Computed values

zinc-blende indium antimonide
functional: rVV10
formation enthalpy: -0.1 eV per atom
measured: formation enthalpy = -30.5 kJ/mol (zincblende, 300 K)

Cu2ZnSiS4 in Pmn21
functional: vdW-DF2
average volume per atom: 20 A^3/atom
measured: volume = 18.26 Å³/atom (296 K, diffraction)

monoclinic CoLi3MnNiO6 in C2
functional: vdW-DF3-opt2
lattice constant a: 4.958 angstrom
b: 8.585 angstrom
unit cell dimension c: 4.983 angstrom
angle between the a and c axes: 109.48 degrees

hexagonal CRe2 in P6_3/mmc
functional: PBE+D3
bulk modulus B0: 421 GPa
measured: bulk modulus = 375 GPa (single crystal, single-crystal XRD under compression)

CsCl-type IrLu
functional: PET-OMat (a learned potential that was trained on PBE), at its own relaxed structure and not DFT's
average volume per atom: 19 A^3/atom
measured: volume = 18.46 Å³/atom (diffraction)

ZB gallium arsenide
functional: B3LYP
lattice constant a: 5.763 angstrom
measured: a = 5.65 Å (zincblende, 298 K)

L12 Cu3Pd
functional: vdW-DF3-opt2
average volume per atom: 13 A^3/atom
measured: volume = 12.56 Å³/atom (diffraction)

spinel cadmium indate in Fd-3m
functional: vdW-DF3-opt2
average volume per atom: 14 A^3/atom
measured: volume = 13.75 Å³/atom (diffraction)

BiVO2(SeO3)2 in P21/c, on the r2SCAN structure
functional: PBE0
calculated band-gap energy: 4.2 eV

Rb3Sb2Br9 in P-3m1, on the r2SCAN+rVV10 structure
functional: HSE
calculated band-gap energy: 2.3 eV
measured: optical gap = 2.48 eV (at an unstated temperature)

K2Hg3Sn2S8 in Aea2
functional: vdW-DF2
formation enthalpy: -0.5 eV per atom

trigonal EuMg2Sb2 in P-3m1, at the r2SCAN+rVV10 geometry
functional: B3LYP
calculated lowest direct bandgap: 2.15 eV